DFT results

Li2LuS4Y (I-4m2, tetragonal) by DFT-PBEsol -> volume 19.3 Å³/atom
hexagonal O8U3 by MACE-MPA-0 (machine-learned potential) -> volume 15.4 Å³/atom; vs observed: O8U3 (C222): volume 15.08 Å³/atom (diffraction)
hexagonal Gd2O3, +1% biaxial strain in the (10-10) plane by SOGGA11 -> volume 14.5 Å³/atom; vs observed: unstrained Gd2O3 (Ia-3): volume 15.80 Å³/atom (293 K, diffraction)
Br6I3KRb2 (C2/m, monoclinic) by DFT-PBEsol -> volume 36.2 Å³/atom
Cu2HgSnTe4 (I-42m), +1.2% uniaxial strain along [001] by DFT-r2SCAN -> volume 30.4 Å³/atom
CdHg3S4 (R3m, rhombohedral) by DFT-PBEsol -> volume 25.3 Å³/atom
ZrMo2SnSe8 (P2/m) by GFN1-xTB (tight binding) (remark: doubtful: it relaxed to a cell whose proportions differ from the given one's by over 8%) -> volume 20.8 Å³/atom
Ga2Se2Te (I4_1md, tetragonal) by MS-PBEl -> volume 30.2 Å³/atom; vs observed: volume 28.26 Å³/atom (diffraction)